Simulation summary

- ZnTiO$_{2}$Cl$_{2}$ [No. 25], atomically thin sheet, 1 layer: PBE+D3(BJ) calculated band gap 2.14 eV
- CsRbO2 [Imm2], (100) surface, 4.2 Å film: r2SCAN calculated band gap 1.46 eV
- zinc-blende SiGe [F-43m]: LDA calculated band gap 0.60 eV [measured: Si0.5Ge0.5 (alloy, amorphous): optical gap = 1.43 eV (film, hydrogenated a-Si,Ge:H, about 50 at.% Ge, magnetron sputtered, Tauc plot)]
- chalcopyrite ZnSiAs$_{2}$ (1 1 0) [No. 122], 7.9 Å film: RPBE calculated band gap 0.58 eV [measured: bulk ZnSiAs2 (I-42d): band gap = 1.7 eV]
- tetragonal GeO$_{2}$ (1 0 0), 13.3 Å film: HSE06@PBE calculated band gap 3.75 eV [measured: bulk GeO2 (rutile, P42/mnm): band gap = 4.68 eV]
- CdHg2Zn2Te5 [Imm2], (010) surface, 6.7 Å film: r2SCAN calculated band gap 1.31 eV
- AgInTe$_{2}$ [No. 122]: HSE06@PBE calculated band gap 0.88 eV [measured: band gap = 0.96 eV (chalcopyrite)]
- PtAu [No. 123]: AM05 calculated band gap 0.00 eV [measured: Au0.5Pt0.5 (alloy): band gap = 0 eV (metallic, no gap)]
- ordered GaP$_{0.5}$As$_{0.5}$ [No. 156]: revPBE calculated band gap 0.62 eV [measured: GaP0.5As0.5 (alloy, F-43m): band gap = 2.05 eV]
- HfSiO4 [F-43m], (110) surface, 5.8 Å film: PBEsol calculated band gap 0.95 eV [measured: bulk HfSiO4 (amorphous): band gap = 6.0 eV]
- 1T-IrTe$_{2}$ (10-10), 3.4 Å film: PBE calculated band gap 0.00 eV [measured: bulk IrTe2 (C2/m): band gap = 0 eV (a metal, no gap)]
- CaF2, (111) film, about 13 Å thick: HSE06@PBE calculated band gap 8.67 eV
- CsGaS$_{2}$-mC16: HSE06@PBE calculated band gap 4.04 eV
- Ge$_{4}$H, atomically thin sheet, with Cl for the outermost H: HSE06 calculated band gap 0.73 eV
- ordered Hf$_{0.5}$Ti$_{0.5}$Si$_{2}$ [No. 22]: optB88-vdW calculated band gap 0.00 eV
- ordered Na$_{0.5}$Li$_{0.5}$CuHf$_{2}$Se$_{5}$ [No. 38]: HSE06 calculated band gap 1.24 eV
- CaMg$_{2}$Sb$_{2}$ (0001) [No. 164], 7.5 Å film: PBE calculated band gap 1.53 eV
- LiMg$_{2}$Pt [No. 225]: PBEsol calculated band gap 0.00 eV
- α-Li$_{2}$O (1 1 1), 16.0 Å film: HSE06@PBE calculated band gap 4.32 eV [measured: bulk Li2O (Fm-3m): band gap = 8.0 eV]
- Ca4ClF7 [P-43m]: PBEsol calculated band gap 5.65 eV
- wurtzite AlN [P63mc]: rSCAN calculated band gap 4.79 eV [measured: band gap = 6.2 eV (2H, 300 K)]
- ordered Sn$_{0.5}$Ge$_{0.5}$N (0 1 0) [No. 46], 7.8 Å film: HSE06@PBE calculated band gap 1.91 eV
- Ge$_{2}$SiC (11-20) [No. 160], 8.8 Å film: rSCAN calculated band gap 0.00 eV
- Nb$_{2}$O$_{5}$ [No. 11]: revTPSS calculated band gap 2.75 eV [measured: Nb2O5 (phase not stated): band gap = 3.49 eV (approximate)]